Computed values

Ca2SnGeSe4 (space group P2/m), -0.75% biaxial strain in the (001) plane; DD-PBE0; computed smallest direct gap 1.482 eV
Sr3Ga2O6 (space group I4/mmm); r²SCAN; computed smallest direct gap 2.544 eV
CuBS2 (space group I-42d), +2% biaxial strain in the (110) plane; GGA-PBEsol; computed smallest direct gap 1.702 eV; vs measured: unstrained CuBS2 (I-42d): band gap = 3.61 eV (powder, UV-Vis diffuse reflectance)
AlB2N3 (space group Cmc2_1), at 12 GPa; evGW0@PBEsol; computed smallest direct gap 6.482 eV
Cd5HgS6 (space group P31m), on the lattice of Cd5HgSe6; r²SCAN+D3(BJ)-ATM; computed smallest direct gap 1.017 eV
Na3Sr3AsSb2 (space group P-62m), on the lattice of Na3Ba3AsSb2; HSE; computed smallest direct gap 1.246 eV
α-quartz SiO2; SCAN+rVV10; computed smallest direct gap 6.822 eV; vs measured: SiO2 (P42/mnm): optical gap = 8.75 eV (single crystal, 290 K, optical absorption threshold)
Ga2Y2BN5 (space group Imm2); HSE; computed smallest direct gap 1.968 eV
Ga3Al2P2Sb3 (space group R3m), +1% biaxial strain in the (0001) plane, other dimensions held; HSE; computed smallest direct gap 0.811 eV; energy relative to the unstrained cell 2.534 meV/atom; mean in-plane stress, positive in tension 1.566 GPa
HgZnS2 (space group Pna2_1), +2% biaxial strain in the (001) plane, other dimensions held; HSE; computed smallest direct gap 1.627 eV; energy relative to the unstrained cell 8.371 meV/atom; mean in-plane stress, positive in tension 2.831 GPa
BiSBr (space group P21/m), -0.8% biaxial strain in the (100) plane; DFT-LDA; computed smallest direct gap 1.741 eV; vs measured: BiSBr (Pnma): smallest direct gap = 2.03 eV (film, photothermal deflection spectroscopy)
KNa2POS3 (space group Cm), +3% biaxial strain in the (001) plane; revM06; computed smallest direct gap 6.019 eV
orthorhombic LaGaO3, +1.2% shear strain between [100] and [010]; HSE; computed smallest direct gap 5.591 eV; vs measured: unstrained LaGaO3 (orthorhombic perovskite, Pnma): band gap = 4.4 eV
wurtzite GaN (space group P63mc), +4.5% shear strain between [0001] and [1-100]; M06-SX; computed smallest direct gap 3.459 eV; vs measured: unstrained GaN (wurtzite, P63mc): band gap = 3.4 eV (optical)
Sr4MgO5 (space group I4/mmm); HSE; computed smallest direct gap 4.637 eV
In5P4Sb (space group Imm2); M06-SX; computed smallest direct gap 0.697 eV
GeSi2 (space group Imma), +0.5% uniaxial strain along [010]; r²SCAN0; computed smallest direct gap 2.316 eV
tetragonal KNbO3, +1% uniaxial strain along [001]; HSE; computed smallest direct gap 3.935 eV
BaAuO2 (space group C2/m); mBJ; computed smallest direct gap 2.268 eV
CaTa2O6 (space group C2/m); r²SCAN+D3(BJ)-ATM; computed smallest direct gap 4.758 eV
CuAl2AsTe2 (space group I-4m2); HSE; computed smallest direct gap 1.730 eV
XeF2 (space group I4/mmm); GLLB-SC; computed smallest direct gap 5.169 eV
Sr2AuSb (space group Amm2); B3PW91 (remark: doubtful); computed smallest direct gap 0.534 eV
Sc2InAlN4 (space group P4mm); WC; computed smallest direct gap 0.395 eV
PbCd2SeTe2 (space group Cm), +1.5% uniaxial strain along [010]; HSEsol; computed smallest direct gap 2.023 eV
CuC2N3 (space group Cmcm), +2% biaxial strain in the (010) plane, other dimensions held; rVV10 (remark: doubtful: it relaxed to a cell whose proportions differ from the given one's by over 8%); computed smallest direct gap 2.227 eV
delafossite CuGaO2 (space group R-3m); MVS; computed smallest direct gap 2.223 eV; vs measured: CuGaO2 (Pna21): band gap = 1.47 eV (powder, diffuse reflectance absorption edge)
YScIn2N4 (space group Pmm2), -3% uniaxial strain along [001], other dimensions held; r²SCAN; computed smallest direct gap 2.369 eV
SnSi5 (space group Cmc2_1), on the lattice of GeSi5; HSEsol; computed smallest direct gap 0.714 eV
Cs2LiAlCl6 (space group Fm-3m), on the lattice of Cs2LiScCl6; GW (G0W0@HSE06); computed smallest direct gap 6.998 eV
SnSi3 (space group P-4m2); r²SCAN; computed smallest direct gap 0.686 eV
Rb2NaTlI4 (space group P2/m); HSE; computed smallest direct gap 4.247 eV